Simulation summary

We ran DD-RSH-CAM on ScGa2AlN4 (I-4) and found that its computed band gap is 4.74 eV. We ran HISS on Cs₂VI₃F (Immm) and found that its computed band gap is 4.13 eV. We ran HISS on HfSnS₄ (Cm) and found that its computed band gap is 2.38 eV. When LiNbPtHg (F-43m) is calculated with HSE06, the computed band gap is 1.09 eV. We ran r²SCAN on AlB4N5 (I-4) (+1.5% biaxial strain in the (001) plane) and found that its computed band gap is 4.38 eV. When TiTa₂C₂ (Immm) is calculated with HSE06, the computed band gap is 0.00 eV. We ran r2SCAN+rVV10+SOC on Rb₂PbF₂Cl₂ (I4/mmm) (using the Cs₂PbF₂Cl₂ cell parameters) and found that its computed band gap is 2.93 eV. When MoNi₃ (I4/mmm) (using the MoPt₃ cell parameters) is calculated with PBEsol, the computed band gap is 0.00 eV. When V3Nb5 (P4/mmm) (on the lattice of V3Mo5) is calculated with HSE06, the computed band gap is 0.00 eV. We ran HSE06 on TaPtGa (F-43m) (-2% axial strain in the [110] direction) and found that its computed band gap is 1.37 eV. When Ca2HfZrSbP3 (Pm) (+0.5% biaxial strain in the (001) plane) is calculated with HSE06, the computed band gap is 0.00 eV. When Pb₅C₄Ge (I-4m2) ((001) in-plane biaxial strain of +0.5%) is calculated with HSE06, the computed band gap is 0.00 eV. When magnesium telluride (MgTe) (R-3m) (-3% strain along the [11-20] axis, no transverse cell relaxation) is calculated with CAM-B3LYP, the computed band gap is 5.43 eV. In the lab, unstrained MgTe (phase not stated) shows a band gap of 3.5 eV (approximate). When MgGaAsO (Pca2₁) is calculated with DD-r2SCANH, the computed band gap is 2.14 eV. We ran HSE03 on chalcopyrite CuBS₂ (under biaxial strain of +3% in the (110) plane, other dimensions fixed) and found that its computed band gap is 2.74 eV. In experiments on CuBS2 (I-42d), the optical gap is 3.61 eV (at an unstated temperature, by diffuse reflectance, on a powder). When WMo₂Mn (Imm2) is calculated with r²SCAN, the computed band gap is 0.00 eV. When TiTaCr₄ (F-43m) ((110) in-plane biaxial strain of -1%) is calculated with SCAN+rVV10, the computed band gap is 0.00 eV. When Ga₄N₂PAs (Pmm2) is calculated with HSE06, the computed band gap is 0.00 eV. We ran BLYP on K₃AgZn₂Se₄ (Cm) and found that its computed band gap is 1.39 eV. We ran r2SCAN+rVV10 on Mo₂SSe₃ (C2/m) and found that its computed band gap is 0.93 eV. When MgZn2Ga2O6 (R3m) is calculated with HISS, the computed band gap is 4.25 eV. We ran PBEsol on SiGe₃O₈ (P-4) ((001) in-plane biaxial strain of -1.2%) and found that its computed band gap is 4.09 eV. We ran PBEsol on strontium telluride (SrTe) (P6₃/mmc) (+1.2% axial strain in the [11-20] direction) and found that its computed band gap is 1.63 eV. Measurements on unstrained SrTe (Fm-3m) find a smallest direct gap of 3.6 eV (optical spectroscopy). When La₂S₂Te (Immm) is calculated with LC-ωPBE, the computed band gap is 7.36 eV.